DFT results

Compound & Symmetry & Case & Functional & Remark & Result & lab value \\
\hline
GeMoS2Se2 & Cm & on the lattice of SnMoS2Se2 & LDA & - & density of states within about 0.2 eV of the Fermi level 0.459 states/eV per atom & - \\
ordered MnSe0.5Te0.5 & Cm & +2% biaxial strain in the (010) plane & HSEsol & - & net moment 0.00 μB per atom & - \\
HfZrGe2O8 & I-4 & - & SevenNet-l3i5+D3(BJ) (machine-learned potential) & - & shear modulus (Hill average) 86.56 GPa; Young's modulus (Hill average) 229.6 GPa; elastic constant C11 382.2 GPa; elastic constant C12 174.7 GPa; elastic constant C13 144.7 GPa; elastic constant C33 308.9 GPa & - \\
GaNbC2 & P63mc & - & PBEsol & - & volume 13.3 Å³ per atom & - \\
lithium niobate & C2/m & -0.75% biaxial strain in the (010) plane & CHGNet 0.3.0+D3(BJ) (machine-learned potential) & - & energy relative to the unstrained cell 0.274 meV/atom; mean in-plane stress, positive in tension -0.554 GPa & - \\
NaLaSn2O6 & I-42m & - & PBE & doubtful & hole mass (harmonic mean over directions) 1.571 m_e & - \\
ThCr2Si2-type BaNi2As2 & - & +2.4% uniaxial strain along [110], other dimensions held & PBEsol & - & density of states within about 0.2 eV of the Fermi level 0.741 states/eV per atom; energy relative to the unstrained cell 3.178 meV/atom; uniaxial stress, positive in tension 2.287 GPa & - \\
HgNb2 & P63/mmc & - & r2SCAN+rVV10 & - & density of states within about 0.2 eV of the Fermi level 0.536 states/eV per atom & - \\
FePt2Ni & P-6m2 & - & r2SCAN & - & net moment 1.13 μB per atom & - \\
MgCd2O3 & P3m1 & - & CHGNet 0.3.0 (machine-learned potential) & - & volume 15.5 Å³ per atom & - \\
SbB2N3 & C2/m & - & rev-vdW-DF2 & - & volume 12.5 Å³ per atom & - \\
ScGdO3 & P3m1 & - & MACE-MPA-0 (machine-learned potential) & - & volume 13.0 Å³ per atom & ScGdO3 (Pnma): volume 12.47 Å³/atom (diffraction) \\
BaMgC2O6 & R-3m & +0.75% biaxial strain in the (10-10) plane & PBE+D3 & - & mean electron mass 0.97 electron masses & - \\
SrSc2HfO6 & Imm2 & +1.5% biaxial strain in the (001) plane & r2SCAN+rVV10 & - & hole mass (harmonic mean over directions) 1.318 m_e; energy relative to the unstrained cell 4.035 meV/atom; mean in-plane stress, positive in tension 3.346 GPa & - \\
FeCo2Ni4Cu & Pmm2 & - & PBEsol & - & density of states within about 0.2 eV of the Fermi level 0.928 states/eV per atom; spin polarisation near the Fermi level -64.55 %; largest spin moment on one atom 2.630 μB & - \\
Cs2AuPBr6 & P4/mmm & - & PET-OMAD-S (machine-learned potential) & without LO-TO splitting & top optical phonon 216 cm⁻¹ & - \\
niobium pentoxide & Pmmn & +1% uniaxial strain along [001] & PBEsol & without LO-TO splitting & top optical phonon 963 cm⁻¹ & unstrained Nb2O5 (H, P2/m): highest zone-centre phonon 995 cm⁻¹ (298 K) \\
RbCdScN2 & P-4m2 & on the lattice of RbMgScN2 & r2SCAN & - & calculated band gap 0.82 eV & - \\
Zn3STe2 & I-4m2 & - & MACE-MPA-0 (machine-learned potential) & - & volume 26.6 Å³ per atom & - \\
Al3SbP2As2 & Fmm2 & - & PBEsol+SOC & - & density of states within about 0.2 eV of the Fermi level 0.205 states/eV per atom & - \\
Zr3Sn3N8 & R-3m & - & PET-OMat-S (machine-learned potential) & without LO-TO splitting & top optical phonon 749 cm⁻¹ & - \\
Pb3Si5C4 & P3m1 & - & PET-OMat-S (machine-learned potential) & - & elastic constant C11 117.4 GPa; elastic constant C12 44.09 GPa; elastic constant C13 29.87 GPa; elastic constant C33 116.6 GPa; elastic constant C44 -4.93 GPa & - \\
YVN2Br2 & R3m & at 1.5 GPa & PET-OMAD-S+D3(BJ) (machine-learned potential) & - & volume 16.5 Å³ per atom & - \\
TiPdSi2 & Pmc21 & +3% biaxial strain in the (001) plane, other dimensions held & PBEsol & - & energy relative to the unstrained cell 27.18 meV/atom; mean in-plane stress, positive in tension 9.495 GPa & - \\
BaSr2Ti3O9 & P4/mmm & +0.8% biaxial strain in the (001) plane & r2SCAN & - & lattice constant a 3.973 Å; lattice constant c 11.77 Å; density 5.365 g/cm³; mean distance to the nearest neighbour 2.128 Å; shortest distance from O to its first shell of neighbours 1.933 Å; longest distance from O to its first shell of neighbours 2.009 Å & - \\
Ga4PAsSb2 & Cm & -0.8% biaxial strain in the (001) plane & optB88-vdW & - & volume 26.1 Å³ per atom & - \\
GeSi7 & Pmm2 & +1.5% shear strain between [100] and [010] & HSE06 & - & calculated smallest direct gap 1.225 eV & - \\
Mg2Cl3Br & P-6m2 & - & PBEsol & - & energy of formation -1.63 eV per atom & - \\
Sn2Pb3Si3 & P3m1 & - & PBEsol & doubtful: it includes the strain energy of another functional's geometry & energy of formation 0.35 eV per atom & - \\
PbSn4Te5 & I4/mmm & - & SevenNet-l3i5 (machine-learned potential) & - & volume 33.5 Å³ per atom & - \\
Ga2AlNAs2 & I-4m2 & - & PBE & - & energy of formation -0.18 eV per atom & - \\
bcc cobalt & - & - & LDA & - & volume 10.3 Å³ per atom & Co (Fm-3m): volume 11.13 Å³/atom (diffraction) \\